Calculated properties

Q: What does HSE06+D3 give for barium manganese tetrafluoride in Cmc21, orthorhombic?
A: The lattice constant a is 4.216 Å, the lattice constant b is 15.083 Å and the lattice constant c is 5.938 Å.
Experimentally, BaMnF4 (Cmc21) has a = 4.219, b = 15.098, c = 6.001 Å (245 K, diffraction, on the paper's own axes).

Q: What does PBE0 give for diamond-cubic Ge in Fd-3m?
A: The TO phonon at Γ is 305 cm⁻¹ and the LO phonon at Γ is 305 cm⁻¹.
Measurements on Ge (Fd-3m) find a zone-centre TO phonon of 300 cm⁻¹ (diamond, degenerate with LO) and a zone-centre LO phonon of 300 cm⁻¹ (298 K, Raman).

Q: What does rev-vdW-DF2 give for c-boron nitride (remark: without LO-TO splitting)?
A: The highest zone-center phonon is 1032 cm-1.
Experiment gives BN (F-43m) a highest zone-centre phonon of 1055 cm⁻¹ (zinc blende, UV Raman).

Task: estimate the revPBE+D3 result for natalyite (NaVSi2O6).
Answer: formation energy -2.5 eV/atom

Q: What does r²SCANh give for Y-124 (Y-124)?
A: The computed band gap is 0.0 eV.

Task: estimate the revTPSS result for wurtzite zinc(II) sulfide.
Answer: lattice constant a 3.825 Å and lattice constant c 6.259 Å
Measurements on it find a = 3.82, c = 6.238 Å (wurtzite).

Task: estimate the B3LYP result for K3NaSn3Se8 in P4/nbm, tetragonal.
Answer: formation energy -0.9 eV/atom

Task: estimate the RPBE result for bismuth orthotantalate in Pnna, orthorhombic.
Answer: volume 15 Å³/atom
As measured, it has a volume of 13.72 Å³/atom (diffraction).

Q: What does optB86b-vdW give for CZGSe in I-4, tetragonal?
A: The volume is 22 Å³/atom.
Measurements on Cu2ZnGeSe4 (I-42m) find a volume of 21.73 Å³/atom (diffraction).

Q: What does HSE06 give for FeSiO3 in Pbca?
A: The bulk modulus is 75 GPa.
In experiments on it, the bulk modulus is 101 GPa (ferrosilite (orthopyroxene)).

Task: estimate the LDA result for danburite (CaSi2B2O8).
Answer: static dielectric constant 7
Measurements on CaSi2B2O8 (Pnma) find a static permittivity of 6.74 (by parallel-plate capacitance, on a single crystal).

Task: estimate the HSE06+D3 result for magnetoplumbite (lead hexaferrite) (remark: D3 may have made this false).
Answer: spin moment of Fe 3.99 μB and spin moment of O 0.39 μB

Task: estimate the PBE0 result for Pb5(PO4)3Cl in P63/m (remark: of the electrons alone, at long wavelengths).
Answer: refractive index 1.96 and birefringence 0.00483
Measurements on Pb5(PO4)3Cl (P63/m) find a refractive index of 2.058 (pyromorphite, at 589 nm) and a size of the birefringence of 0.012 (pyromorphite, at 589 nm).

Q: What does vdW-DF2 give for Rb2AgVS4 in Fddd, orthorhombic?
A: The computed least direct gap is 1.40 eV.

Q: What does HSEsol give for L12 FePt3 in Pm-3m, cubic?
A: The spin moment of Fe is 3.83 μB and the spin moment of Pt is 0.57 μB.
In experiments on FePt3 (Pm-3m), the ordered moment is 3.3 μB (Cu3Au type, for Fe, atomically ordered, neutron diffraction).

Q: What does r2SCAN give for tetragonal tungsten silicide?
A: The cohesive energy is 6.08 eV per atom.

Task: estimate the r²SCAN0 result for tetragonal TlInTe2 in I4/mcm.
Answer: computed band gap 2.0 eV
Measurements on it find a band gap of 0.86 eV (indirect).

Q: What does vdW-DF2 give for Ba4Ru3O10 in Cmce, orthorhombic (remark: in its own antiferromagnetic order)?
A: The magnetic moment is 0.0 μB/atom.

Task: estimate the r2SCAN result for YInO3 in P63cm (on the r2SCAN+D4 structure).
Answer: electronic permittivity 4.05

Q: What does PBEsol give for YNiGe3 in Cmmm, orthorhombic?
A: The volume is 18 Å³/atom.

Task: estimate the vdW-DF-cx result for huntite-type gadolinium ferroborate.
Answer: formation energy -2.2 eV/atom

Q: What does optB86b-vdW give for EuZn2P2 in P-3m1, trigonal?
A: The longitudinal speed of sound is 4.67 km/s, the transverse speed of sound is 2.68 km/s and the Debye temperature is 328 K.

Q: What does LDA give for Cs2ZnGe3Te8 in P212121, orthorhombic?
A: The computed band gap is 0.3 eV.
When Cs2ZnGe3Te8 (P212121) is measured, the band gap is 1.07 eV (orthorhombic).

Q: What does r²SCAN0 give for chalcopyrite ZnSiAs2 in I-42d?
A: The volume is 21 Å³/atom.

Q: What does revPBE+D3 give for tetragonal CsPb2Br5?
A: The volume is 34 Å³/atom.

Q: What does r²SCAN with independent particles and G0W0's gap give for KTaO3 in Pm-3m (on the r2SCAN structure)?
A: The electronic permittivity is 4.31.
As measured, it has an electronic permittivity of 4.3 (single crystal, infrared reflectivity).

Task: estimate the r²SCAN+rVV10 result for BaCrO4 in Pnma.
Answer: elastic constant C33 112 GPa, elastic constant C44 3.7 GPa and elastic constant C66 22.6 GPa

Task: estimate the OFR2 result for FeSi-type manganese silicide.
Answer: magnetic moment 0.5 μB/atom
Experimentally, MnSi (P213) has a saturation moment per atom of 0.2 μB (cubic B20, single crystal, SQUID magnetometry).

Q: What does PBE0 give for wurtz-stannite Cu2CdSiS4 (on the r2SCAN structure)?
A: The computed least direct gap is 3.02 eV.
In the lab, Cu2CdSiS4 (Pmn21) shows a band gap of 2.45 eV (orthorhombic).

Q: What does vdW-DF3-opt2 give for half-Heusler titanium nickel stannide?
A: The lattice constant a is 5.906 Å.
When it is measured, a = 5.931 Å (half-Heusler, synchrotron powder XRD).

Task: estimate the B3LYP result for monoclinic B2S3 in P21/c (remark: it relaxed far from the starting structure).
Answer: lattice constant a 8.516 Å, lattice constant b 10.948 Å, lattice constant c 22.688 Å and cell angle β 66.44 degrees

Q: What does r²SCAN+rVV10 give for monoclinic zinc tungsten oxide?
A: The static dielectric constant is 17.
When it is measured, the static permittivity is 15 (microwave permittivity).